compound	symmetry	functional	result	observed
tetragonal double perovskite Sr2GaSbO6	-	HSE06	calculated lowest direct bandgap 3.24 eV; calculated band gap including spin-orbit coupling 3.23 eV	band gap = 3.52 eV (powder, 295 K, diffuse reflectance)
Cu2InBS4	I-4	HSE06	calculated lowest direct bandgap 2.45 eV	-
Ba2ZnAs2	#72	HSE06	calculated lowest direct bandgap 1.36 eV; calculated band gap including spin-orbit coupling 1.14 eV; crystal density 5.29 g/cm3; energy relative to competing phases -67 meV atom⁻¹	-
luzonite Ga3AlAs4	-	HSE06	calculated lowest direct bandgap 1.74 eV; calculated band gap including spin-orbit coupling 1.63 eV	Ga0.75Al0.25As (alloy, F-43m): band gap = 1.81 eV (film, 300 K, direct, reflectivity)